{"compound": "intermetallic Li7Pb2", "space_group": "No. 65", "system": "Sb_{Pb} center (next to 13 Li and 1 Pb), 1 in 8", "method": "PBEsol", "density of states within about 0.4 eV of the Fermi energy [states/eV per atom]": 0.221}
{"compound": "ordered Sn0.125Si0.875C", "space_group": "No. 8", "method": "PBEsol+D3(BJ)", "remark": "doubtful: it includes the strain energy of another functional's geometry", "formation energy per atom [eV per atom]": -0.10}
{"compound": "In2Ga4SeS5", "space_group": "No. 8", "system": "free-standing 2D crystal, 1 layer", "method": "PBE+D3(BJ)", "calculated minimum direct energy gap [eV]": 1.937}
{"compound": "SnSSe", "space_group": "Cm", "system": "sheet, 1 layer", "method": "PBE+D3(BJ)", "remark": "doubtful", "IP [eV]": 6.19}
{"compound": "inverse spinel cadmium stannate", "space_group": "No. 74", "method": "SevenNet-0 (machine-learned potential)", "formation energy per atom [eV per atom]": -1.36}
{"compound": "sodium tetrachlorobismuthate (NaBiCl4)", "space_group": "No. 12", "method": "LDA", "K0 [GPa]": 22}
{"compound": "barium calcium gallium oxide (BaCaGa4O8)", "space_group": "No. 44", "system": "neutral V_{Ga} center, 28-atom cell", "method": "PBEsol", "average displacement of first-nearest-neighbor atoms away from the defect site [Å]": 0.145, "largest displacement of a host atom [Å]": 0.273}
{"compound": "MnGa", "space_group": "P213", "system": "(001) surface, 7.1 Å film", "method": "PET-OMat-S (machine-learned potential)", "surface energy σ [J/m2]": 1.16}
{"compound": "ordered TiSi0.75Ge0.25", "space_group": "No. 10", "method": "LDA", "density of states within about 0.4 eV of the Fermi energy [states/eV per atom]": 0.577}
{"compound": "Mn3As2", "space_group": "C2/m", "method": "r²SCAN", "net magnetization [Bohr magnetons per atom]": 1.66, "lab value": "net moment = 0.198 μB/atom (in a field of 10 kOe, at a low temperature, by magnetometry, on a powder)"}
{"compound": "lithium hexafluoromanganate(IV) (Li2MnF6)", "space_group": "No. 136", "system": "neutral V_{F} center (site 2 of 2), 36-atom cell", "method": "TPSS", "remark": "doubtful", "calculated maximum bandgap in the neighbourhood of the Fermi energy [eV]": 1.000, "calculated energy gap between occupied and unoccupied states [eV]": 1.000}
{"compound": "GeSi2N4", "space_group": "Cc", "system": "neutral Ge-on-Si antisite (site 2 of 2), 28-atom cell, from the pure elements", "method": "PBEsol", "formation energy E_f [eV]": 2.30}
{"compound": "magnesium metagermanate (MgGeO3)", "space_group": "No. 8", "system": "Ga_{Ge} center (6-fold site), 25% Ga", "method": "PBE+D3(BJ)", "total magnetic moment per cell [μ_B]": 1}
{"compound": "SiO2", "space_group": "I-4", "system": "(110) surface, 18.8 Å film", "method": "PBEsol", "electron affinity χ [eV]": 4.33, "lab value": "SiO2 (amorphous): electron affinity = 0.9 eV (300 K, approximate)"}
{"compound": "barium cerium tin oxide (Ba2CeSnO6)", "space_group": "No. 123", "method": "HSEsol", "calculated energy gap [eV]": 4.29}
{"compound": "chalcopyrite magnesium silicon nitride(110) slab", "system": "6.5 Å film", "method": "HSE06@PBE", "IP [eV]": 6.14}